* F3 O4 S1 Sb1 [P213, No. 198]: r2SCAN+rVV10 (remark: or more) minimum eigenvalue of the hole effective-mass tensor 50.00 m_e, hole effective mass in the heaviest direction 50 m_e
* Rb2Ge2Se5 [I-42m]: r2SCAN+rVV10 minimum eigenvalue of the hole effective-mass tensor 0.99 m_e, hole effective mass in the heaviest direction 1.16 m_e, abs(Ev↑ − Ev↓) 0.00 eV, splitting between the top two valence bands at the VBM 0.27 eV
* Ga2S3 [I-4]: r2SCAN+rVV10 minimum eigenvalue of the hole effective-mass tensor 8.80 m_e, hole effective mass in the heaviest direction 11.77 m_e, abs(Ev↑ − Ev↓) 0.00 eV, splitting between the top two valence bands at the VBM 0.14 eV
* K2 La1 N1 O11 Th5 [P21/m, No. 11]: a calculation of effective masses (r2SCAN on HSE06's structure, without spin-orbit coupling) minimum eigenvalue of the hole effective-mass tensor 1.29 m_e, DOS effective mass md* for holes 7.78 m_e, splitting between the top two valence bands at the VBM 0.00 eV, minimum splitting between the top two valence bands near the VBM 0.00 eV, abs(Ev↑ − Ev↓) 0.00 eV
* AsS3 [I213]: r2SCAN+rVV10 minimum eigenvalue of the hole effective-mass tensor 2.87 m_e, hole effective mass in the heaviest direction 2.87 m_e, abs(Ev↑ − Ev↓) 0.00 eV, splitting between the top two valence bands at the VBM 0.02 eV
* tetragonal zinc diphosphide: DFT-r2SCAN minimum eigenvalue of the hole effective-mass tensor 0.39 m_e, hole effective mass in the heaviest direction 0.84 m_e, DOS effective mass md* for holes 1.92 m_e, splitting between the top two valence bands at the VBM 0.33 eV, minimum splitting between the top two valence bands near the VBM 0.00 eV, abs(Ev↑ − Ev↓) 0.00 eV [experimental value: ZnP2 (P21/c): hole mass = 4.27 m_e (along a, exciton reflectivity and transmission spectra)]
* ordered Ge0.5Si0.5Se2 [I-4, No. 82]: r2SCAN+rVV10 minimum eigenvalue of the hole effective-mass tensor 1.02 m_e, hole effective mass in the heaviest direction 1.10 m_e, abs(Ev↑ − Ev↓) 0.00 eV, splitting between the top two valence bands at the VBM 0.34 eV
* Al3 B4 O12 Tl1 [R32, No. 155]: r2SCAN+rVV10 minimum eigenvalue of the hole effective-mass tensor 5.42 m_e, abs(Ev↑ − Ev↓) 0.00 eV, splitting between the top two valence bands at the VBM 0.46 eV
* Ac3 Cu1 Se7 Si1 [P63, No. 173]: r2SCAN+rVV10 minimum eigenvalue of the hole effective-mass tensor 2.02 m_e, hole effective mass in the heaviest direction 6.64 m_e, abs(Ev↑ − Ev↓) 0.00 eV, splitting between the top two valence bands at the VBM 0.11 eV
* GeSe2 [Fdd2]: r2SCAN+rVV10 minimum eigenvalue of the hole effective-mass tensor 5.14 m_e, hole effective mass in the heaviest direction 6.28 m_e, abs(Ev↑ − Ev↓) 0.00 eV, splitting between the top two valence bands at the VBM 0.20 eV
* strontium tin fluoride (SrSnF6) [R-3, No. 148]: DFT-r2SCAN minimum eigenvalue of the hole effective-mass tensor 18.75 m_e, abs(Ev↑ − Ev↓) 0.00 eV, splitting between the top two valence bands at the VBM 0.08 eV
* Ba2 S2 Si1 Te2 [P21/m, No. 11]: r2SCAN+rVV10 minimum eigenvalue of the hole effective-mass tensor 0.34 m_e, hole effective mass in the heaviest direction 2.12 m_e, abs(Ev↑ − Ev↓) 0.00 eV, splitting between the top two valence bands at the VBM 0.51 eV